{"compound": "Mg2GeO4", "space_group": "P-3m1", "system": "-0.8% uniaxial strain along [11-20]", "method": "r2SCAN", "average Poisson strain [%]": 0.191}
{"compound": "ZnTe", "space_group": "P6422, no. 181", "method": "r2SCAN", "volume per atom [Å³ per atom]": 26, "observed": "ZnTe (F-43m): volume 28.08 Å³/atom (diffraction)"}
{"compound": "KCuH2O2", "space_group": "C2", "method": "PBEsol", "formation energy per atom [eV/atom]": -1.0}
{"compound": "In2Ga3P5", "space_group": "C2, no. 5", "method": "PBE+D3(BJ)", "remark": "doubtful: it includes the strain energy of another functional's geometry", "formation energy per atom [eV/atom]": -0.3}
{"compound": "GeBi2Te4", "space_group": "R-3m, no. 166", "method": "LDA", "directional harmonic mean hole mass ⟨1/m_h*⟩⁻¹ [m_e]": 0.050}
{"compound": "rock-salt ZrN", "space_group": "Fm-3m", "method": "r2SCAN", "volume per atom [Å³ per atom]": 12, "observed": "volume 11.99 Å³/atom (diffraction)"}
{"compound": "LaVN2", "space_group": "P4/mmm", "method": "PET-OMat-S (machine-learned potential)", "remark": "not the ground state", "B_0 [GPa]": 145}
{"compound": "Sb2Te3", "space_group": "R-3m, no. 166", "system": "at 6 GPa", "method": "PBE+D3(BJ)", "a [Å]": 4.127, "c-axis length [Å]": 28.81, "mass per unit volume [g/cm³]": 7.341, "average distance from each atom to its closest neighbor [Å]": 2.969, "shortest bond length from Sb to its first coordination sphere [Å]": 2.946, "longest Sb bond length in the first coordination shell [Å]": 3.060, "observed": "Sb2Te3 (rhombohedral tetradymite, R-3m) at ambient pressure: a = 4.256, c = 30.363 Å (300 K, hexagonal setting, powder XRD); Sb2Te3 (rhombohedral, R-3m) at ambient pressure: density 6.52 g/cm³ (298 K)"}
{"compound": "Co3NiSi8", "space_group": "Pmmm", "system": "+4.5% uniaxial strain along [100], other dimensions held", "method": "PBEsol", "electronic DOS in a window of about ±0.4 eV centered on the Fermi energy [states/eV per atom]": 0.306}
{"compound": "AlSb", "system": "under biaxial strain of +0.8% in the (001) plane", "method": "TPSS", "volume per atom [Å³ per atom]": 30, "observed": "unstrained AlSb (F-43m): volume 28.86 Å³/atom (diffraction)"}
{"compound": "MnMoN2", "space_group": "P-6m2, no. 187", "method": "PBE", "remark": "not the ground state", "magnetic moment per atom [Bohr magnetons per atom]": 0.7}
{"compound": "HfSiO4", "space_group": "Cmmm, no. 65", "method": "HSE03", "calculated minimum direct energy gap [eV]": 3.196}